Within PBE, the B2 AlNi(110) surface (Pm3̄m, No. 221) (thickness t = 4.1 Å) is found to have a ⟨d_NN⟩ of 2.483 Å, a separation of the film's two opposite outermost atomic planes of 2.131 Å and a minimum distance between any two atoms of 2.483 Å.
Within r²SCAN, Zn₄Se₂TeS (I4̄2m, No. 121) is found to have a volume per atom of 23 Å³ per atom.
Heusler MnRh2Ge (Fm-3m) was studied in CHGNet 0.3.0 (machine-learned potential), where its volume per atom equals 14 Å³ per atom.
Measurements on NbC (Fm-3m) find a work function of 4.02 eV (298 K). the rock-salt NbC(001) surface (thickness t = 11.1 Å) was studied in LDA, where its electron work function equals 4.0 eV.
the Ca₂InN(001) surface (Cmcm, No. 63) (thickness t = 5.0 Å) was studied in PBE, where its ⟨d_NN⟩ equals 2.482 Å, its separation of the film's two opposite outermost atomic planes equals 2.706 Å and its minimum distance between any two atoms equals 2.335 Å.
A neutral Ga vacancy (site 3 of 4) in ordered In₀.₂Ga₀.₈P (Cm, No. 8) (supercell of 30 atoms) was studied in PBEsol, where its average outward breathing displacement of the defect's nearest neighbours equals -0.157 Å and its largest atomic shift in the host crystal equals 0.221 Å.
Experimentally, BaNbO3 (Pm-3m) has a = 4.085 Å (perovskite, first of two samples, powder diffraction). Within PBEsol, cubic BaNbO₃ is found to have a lattice constant a of 4.074 Å, a crystallographic density D_x of 6.834 g/cc, a ⟨d_NN⟩ of 2.206 Å and a mean interatomic distance between barium and its 12 nearest neighbouring atoms of 2.881 Å.
the R8 Ge(112̄0) surface (H-terminated 12.5 Å slab) was studied in PBEsol (remark: doubtful: it includes the strain energy of another functional's geometry), where its surface energy referenced to the bulk and molecular H₂ equals 0.285 J/m^2.
the TiPtSi₂(100) surface (Pmn2₁, No. 31) (thickness t = 4.0 Å) was studied in LDA, where its electronic DOS in a window of about ±0.2 eV centered on the Fermi energy equals 0.576 states/eV per atom.
As measured, the (100) surface of Ga2O3 (C2/m) has an electron affinity of 4 eV (single crystal, (100) face, photoemission spectroscopy). the monoclinic Ga₂O₃(100) surface (thickness t = 6.0 Å) was studied in revPBE+D3(BJ), where its electron affinity χ equals 4.6 eV.
Within PBEsol, the YbMg₂Sb₂(0001) surface (P3̄m1, No. 164) (thickness t = 22.2 Å) is found to have a ⟨d_NN⟩ of 2.885 Å, a separation of the film's two opposite outermost atomic planes of 19.78 Å and a minimum distance between any two atoms of 2.747 Å.
RuFe₂Pt (P4/mmm, No. 123) was studied in PBEsol, where its electronic DOS in a window of about ±0.4 eV centered on the Fermi energy equals 1.049 states/eV per atom and its largest on-site spin moment equals 2.502 μ_B.
HfNbS₄ (P2/m, No. 10) was studied in PBE+D3(BJ), where its electronic DOS in a window of about ±0.2 eV centered on the Fermi energy equals 0.386 states/eV per atom.
YLuV₂O₈ (I4̄m2, No. 119) was studied in PBE, where its computed E_g (direct) equals 2.846 eV.
Within r²SCAN, the B2 LiHg(110) surface (thickness t = 9.2 Å) is found to have a ⟨d_NN⟩ of 2.822 Å, a separation of the film's two opposite outermost atomic planes of 7.029 Å and a minimum distance between any two atoms of 2.798 Å.
Within PBEsol, a neutral Fe vacancy in L12 Pt3Fe (Pm-3m) (32-atom cell) is found to have an average outward breathing displacement of the defect's nearest neighbours of -0.010 Å and a largest atomic shift in the host crystal of 0.010 Å.
Within PBE, the In₂Ga₃N₂As₃(100) surface (Imm2, No. 44) (thickness t = 3.9 Å) is found to have an electron work function of 4.5 eV.
Sn on the Al site (site 5 of 5) in ordered W₀.₅Mo₀.₅Al₅ (P312, No. 149) (site fraction 1/30) was studied in rSCAN (remark: doubtful: it includes the strain energy of another functional's geometry), where its ΔE_sub equals 1.4 eV.
Within rSCAN, a free-standing 2D crystal of BN (Fmm2, No. 42) (N = 3 layers) is found to have an ionization potential of 6.0 eV.
A free-standing 2D crystal of MgBr₂ was studied in LDA, where its electron affinity χ equals 2.6 eV.
AsSbSTe₂ (C2/m, No. 12) was studied in LDA, where its formation energy equals -0.1 eV/atom.
Within PET-MAD-S 1.6+D3(BJ) (machine-learned potential), LiCaP (P6̄2m, No. 189) is found to have a volume per atom of 19 Å³ per atom.
Within PBEsol, a neutral C vacancy (site 4 of 4) in ordered Si₂.₅Ge₀.₅C₂ (Cm, No. 8) (supercell size: 30 atoms, reference: pure elements) is found to have a defect formation energy of 1.2 eV.
Experimentally, bulk LuC2 (I4/mmm) has a band gap of 0 eV (a metal, no gap). the CaC2-type LuC₂(100) surface (thickness t = 5.3 Å) was studied in revPBE+D3(BJ), where its computed band gap E_g equals 0.0 eV.
Within PBE, the hexagonal perovskite CsMgCl₃(112̄0) surface (thickness t = 7.4 Å) is found to have an ionization potential of 6.8 eV.
Experiment gives KCl (Fm-3m) an electron affinity of 0.413 eV. Within PBE+D3(BJ), the KCl(001) surface (thickness t = 6.2 Å) is found to have an electron affinity χ of 1.2 eV.
Within r²SCAN, a neutral Ni-on-Si antisite (6-fold site) in PdNiSi2 (P21/m) (32-atom cell, from the pure elements) (remark: doubtful: it includes the strain energy of another functional's geometry) is found to have a defect formation energy of 1.6 eV.
Within PBEsol, the Au₃In(100) surface (Pmmn, No. 59) (thickness t = 7.1 Å) is found to have an electronic DOS in a window of about ±0.2 eV centered on the Fermi energy of 0.435 states/eV per atom.
Within r²SCAN, the (010) surface of Tl3AsSe2S (Cm) (9.6 Å film) is found to have a surface energy of 0.2 J/m^2.
Within PBE, the (11-20) surface of PbSiGe2 (P3m1) (4.2 Å film) is found to have an electron affinity χ of 4.3 eV.
AlInGa₄As₆ (C222, No. 21) was studied in PBE, where its polycrystalline longitudinal elastic wave velocity v_l equals 4.715 km/s, its v_t (polycrystal) equals 2.750 km/s and its Debye temperature from elastic wave velocities equals 312.4 K.
Within r²SCAN+D3(BJ), a sheet of I-Cu2WS4 (I-42m) (1 layer) is found to have a cleaving energy of 0.4 J/m^2.